First-principles data

Task: estimate the GGA-PBEsol result for Mn<sub>2</sub>Co<sub>2</sub>Al<sub>7</sub> [C2/m, monoclinic] ((001)-plane biaxial strain: +1%).
Answer: V/N 13.3 Å^3/atom

Q: What does GGA-PBEsol give for Zr<sub>3</sub>NbGa<sub>2</sub>C<sub>2</sub> [P-6m2, hexagonal]?
A: The V/N is 15.9 Å^3/atom.

Task: estimate the r2SCAN meta-GGA result for LaAu<sub>6</sub>Si<sub>2</sub> [P4/mmm, tetragonal] ((001)-plane biaxial strain: -0.8%).
Answer: V/N 18.7 Å^3/atom

Q: What does HSEsol give for Sr2Pt3LiBi4 [P-4m2]?
A: The V/N is 24.9 Å^3/atom.

Q: What does rVV10 give for gray As [R-3m]?
A: The V/N is 23.8 Å^3/atom.
Experimentally, As (R-3m) has a volume of 21.52 Å³/atom (299 K, diffraction).

Task: estimate the PET-OMat-S (machine-learned potential) result for Ni2AgCu5 [C2/m].
Answer: V/N 12.3 Å^3/atom

Task: estimate the PET-MAD-S 1.6 (machine-learned potential) result for Hf<sub>2</sub>BiAs [R-3m, rhombohedral].
Answer: V/N 22.5 Å^3/atom

Task: estimate the GGA-PBEsol result for YLuLa<sub>2</sub>O<sub>6</sub> [P-3m1, trigonal].
Answer: V/N 16.4 Å^3/atom